formula  space group  case  measured  theory  remark  result
CoNiGa2  P4/mmm  P4/mmm order with 33% unlike pairs  -  MACE-MPA-0 (machine-learned potential)  doubtful: it relaxed to a cell whose proportions differ from the given one's by over 8%  volume 12 Å3/atom
Al2Se3  I41md  -  Al2Se3 (Cc): volume = 24.63 Å³/atom (diffraction)  mBEEF  -  volume 28 Å3/atom
orthorhombic Al₃GaMn  Imma  ε_biax = -0.75% in the (001) plane  -  optPBE-vdW  -  net magnetization 0.1 μB/atom
tetragonal VK₂I₅Br  I4mm  -  -  GGA-PBEsol  -  ΔEf -1.1 eV atom⁻¹
hexagonal Ge₄SiC₃  P-6m2  -  -  LDA  doubtful: it includes the strain energy of another functional's geometry  ΔEf 1.3 eV atom⁻¹
tetragonal Ga₂CdGeAs₄  I-42m  at the lattice parameters of CdGa₂SnAs₄  -  r²SCAN  -  elastic constant C44 44.97 GPa; Poisson's ratio νH in the Hill approximation 0.208; longitudinal acoustic velocity (polycrystalline average) 4.384 km s⁻¹; transverse wave speed cT in a polycrystalline solid 2.663 km s⁻¹; θD^el 297.7 K
tetragonal GaPd₅Zr  P4/mmm  uniaxial strain ∥ [001]: +2%  -  HSE  -  near-Fermi-level density of states (DOS, window half-width ≈ 0.2 eV) 0.143 states/eV per atom; strain energy 2.918 meV/atom; uniaxial stress (+ tensile, − compressive) 2.811 GPa
D019 trititanium aluminide  -  ε_biax = +1% in the (11-20) plane  -  MACE-MPA-0+D3(BJ) (machine-learned potential)  -  strain energy 1.995 meV/atom; average in-plane stress (σxx + σyy)/2 (tensile > 0) 2.064 GPa